Within DFT-r2SCAN, a Cu-for-Pt substitution (12-fold site) in tetragonal Pt$_5$InGe (P4/mmm) (1 of 20 replaced) is found to have a lattice constant a of 4.001 Å, a length of lattice vector c of 7.102 Å, an average distance from the dopant site to its 12 nearest neighbors of 2.820 Å and a relative variation of the volume per atom of -0.643 %.
A Br-for-O substitution in tetragonal BaCu$_2$O$_2$ (I4$_1$/amd) (1 of 12 replaced) was studied in DFT-r2SCAN, where its lattice constant a equals 5.734 Å, its length of lattice vector c equals 10.47 Å, its average distance from the dopant site to its 2 nearest neighbors equals 2.516 Å and its relative variation of the volume per atom equals 4.505 %.
Within DFT-r2SCAN, Pb substituting for In (4-fold site) in Sr2Zn4In3Ge (C222) (1 in 9) is found to have a lattice constant a of 6.412 Å, a lattice parameter b of 6.426 Å, a length of lattice vector c of 11.34 Å, an average distance from the dopant site to its 4 nearest neighbors of 2.782 Å and a relative variation of the volume per atom of 1.087 %.
Within DFT-r2SCAN, a Cd-for-Zn substitution in monoclinic ordered ZnSnAs$_{1.5}$Sb$_{0.5}$ (C2) (1 of 8 replaced) is found to have a lattice constant a of 13.41 Å, a lattice parameter b of 6.011 Å, a length of lattice vector c of 6.020 Å, an average distance from the dopant site to its 4 nearest neighbors of 2.660 Å and a relative variation of the volume per atom of 1.433 %.
Within DFT-PBEsol, a (100)-oriented film of YPd$_2$Au$_8$ (thickness: approx. 7 Å, indexing: ordered cell) is found to have a lattice constant a of 4.066 Å, a lattice parameter b of 6.480 Å, a mean NN distance of 2.726 Å and an out-of-plane distance between the outermost atoms of 5.926 Å.
hexagonal Y$_3$RuIn$_3$Ge$_2$ (P-62m) was studied in DFT-r2SCAN, where its lattice constant a equals 7.298 Å, its length of lattice vector c equals 4.317 Å, its crystal density equals 7.152 g/cm3, its mean NN distance equals 2.857 Å and its shortest interatomic distance d$_{min}$ equals 2.784 Å.
Within DFT-r2SCAN, Y8S7 (I4/mmm) is found to have a lattice constant a of 7.781 Å and a length of lattice vector c of 11.01 Å.
Within DFT-r2SCAN, L21-TiNi$_2$Al is found to have a lattice constant a of 5.848 Å, a crystal density of 6.383 g/cm3, a mean NN distance of 2.532 Å and a mean interatomic distance between nickel and its 8 nearest neighbouring atoms of 2.532 Å. In experiments on it, a = 5.87 Å and the density is 6.38 g/cm³ (DO3).